## hexagonal La2MnGa3 intermetallic in P63/mmc, no. 194
DFT (PBE) results
magnetic moment: 0.49 μB/atom

## orthorhombic ordered Si0.5Ge0.5 in Pmm2, no. 25
GW (G0W0@PBE) results
calculated minimum direct energy gap: 1.027 eV

## monoclinic hafnium platinum selenide (HfPtSe4) in C2/m, no. 12, -0.5% isotropic strain within the (100) plane
r2SCAN+D3(BJ) results
calculated bandgap energy: 0.15 eV

## orthorhombic lanthanum scandium aluminum oxide (La2ScAl3O9) in Cmmm, no. 65
SevenNet-0 (machine-learned potential) results
cell volume per atom: 10.6 Å³ per atom

## Nb4AsP3 in C2
DFT (PBE) results
mean density of states in a window of roughly ±0.4 eV centred on E_F: 0.266 states/eV per atom

## tetragonal ordered PbZr0.5Hf0.5O3 in P4/mmm, no. 123
HSE06 hybrid DFT results
calculated bandgap energy: 3.52 eV

## hexagonal Na4NI in P-6m2, no. 187
DFT (PBE) results
mass density: 2.517 g cm⁻³
mean NN distance: 2.740 Å
a-axis lattice constant: 4.730 Å
c: 7.929 Å
mean distance d_avg of the 3 nearest atoms from the I site: 2.731 Å

## tetragonal ordered Hf0.5Ti0.5N in P4/mmm, no. 123, at 7.5 gigapascals
PET-OMAD-S (machine-learned potential) results
cell volume per atom: 10.2 Å³ per atom

## rhombohedral cadmium aluminum oxide (Cd3Al2O6) in R3m, no. 160
MACE-MPA-0 (machine-learned potential) results
elastic tensor component C44: 9.64 GPa

## tetragonal sodium lanthanum hafnium oxide (NaLaHf2O6) in P4/mmm, no. 123
SevenNet-0 (machine-learned potential) results
elastic tensor component C44: 61.46 GPa
Poisson's ratio (Voigt–Reuss–Hill average): 0.299
polycrystalline longitudinal elastic wave velocity v_l: 6.127 km s⁻¹
aggregate shear-wave velocity V_S: 3.283 km s⁻¹
Debye characteristic temperature from elastic data: 454.4 K

## spinel Co3O4, uniaxially strained by -0.75% along [001]
DFT (PBE) results
remark: doubtful
cell volume per atom: 9.3 Å³ per atom
experiment: unstrained Co3O4 (Fd-3m): volume 9.43 Å³/atom (301 K, diffraction)

## trigonal ordered SnS0.5Se1.5 in P-3m1, no. 164, ordered P-3m1 structure with 25% unlike-atom pairs
optB88-vdW results
remark: doubtful: it includes the strain energy of another functional's geometry
energy relative to the P3m1 ordering: 0.217 meV per atom

## Ag2Y in Fd-3m
PET-OMat-S (machine-learned potential) results
wavenumber of the lowest-lying optical phonon at the Brillouin zone centre (negative if imaginary): 42.55 cm^-1

## cubic BaTiO3 in Pm-3m, no. 221, at 1.5 gigapascals
DFT (PBE) results
remark: doubtful
hole conductivity effective mass (directional harmonic mean): 1.158 m₀

## rhombohedral magnesium gallium aluminum oxide (Mg3GaAlO6) in R3m, no. 160
r2SCAN+rVV10 results
cell volume per atom: 10.7 Å³ per atom

## InSb3Te6 in R3m
PET-OMat-S (machine-learned potential) results
remark: doubtful: it includes the strain energy of another functional's geometry
heat of formation: -0.15 eV atom⁻¹

## monoclinic Zn2SiMoO7 in Cm, no. 8
DFT (PBEsol) results
heat of formation: -2.02 eV atom⁻¹

## tetragonal gold copper iron antimonide (AuCuFe2Sb2) in P-4m2, no. 115
DFT (PBE) results
magnetic moment: 0.71 μB/atom

## Nb3Rh in Pm-3n
DFT (PBEsol) results
mean density of states in a window of roughly ±0.2 eV centred on E_F: 0.770 states/eV per atom

## Li2HOCl in Pnma, +2.4% biaxial strain in the (001) plane
HSE06@PBE results
calculated minimum direct energy gap: 6.888 eV

## tungsten sulfide (WS2), 2D form, +0.75% in-plane biaxial strain
DFT-LDA results
remark: without LO-TO splitting
ω_max(Γ): 440 cm^-1

## monoclinic CoRh intermetallic in P21/m, no. 11, using the CoFe cell parameters
DFT (PBEsol) results
remark: doubtful
average band velocity magnitude at E_F: 2.002 10⁵ m/s

## tetragonal Li2SrGeS4 in I-42m, no. 121, +1.6% isotropic strain within the (001) plane
DFT-LDA results
a-axis lattice constant: 6.556 Å
c: 7.457 Å
mass density: 3.133 g cm⁻³
mean NN distance: 2.380 Å
shortest bond length from Sr to its first coordination sphere: 3.076 Å
first-shell Sr bond distance (max.): 3.078 Å
experiment: unstrained Li2SrGeS4 (tetragonal, I-42m): density 3.027 g/cm³ (calculated from X-ray cell); unstrained Li2SrGeS4 (I-42m): a = 6.542, c = 7.751 Å (293 K, diffraction)

## cadmium chloride (CdCl2), 2D form, +0.8% in-plane biaxial strain
DFT (PBE) results
calculated bandgap energy: 3.90 eV